In experiments on ZrSiO4 (I41/amd), the C33 is 490.8 GPa (single crystal, 295 K, adiabatic), the C44 is 113.3 GPa (zircon) and the C66 is 49 GPa (single crystal, 295 K, adiabatic). r²SCAN predicts that ZrSiO4 [I41/amd] has a stiffness matrix element C33 of 480 GPa, a stiffness matrix element C44 of 110 GPa and a stiffness matrix element C66 of 49.0 GPa.
When B4 K2 O7 (phase not stated) is measured, the formation enthalpy is -3326.3 kJ/mol, or -2.6519 eV/atom (298 K). PET-MAD (a learned potential that was trained on r2SCAN), at its own relaxed structure and not DFT's gives B4 K2 O7 [P-1] an E_form of -2.58 eV/atom.
rVV10 predicts that orthorhombic CrAs has a stiffness matrix element C33 of 137 GPa, a stiffness matrix element C44 of 46.2 GPa and a stiffness matrix element C66 of 105 GPa.
MS2 gives LiNiPO4 [Pnma] (remark: in its own antiferromagnetic order) a net magnetization of 0.00 μB per atom.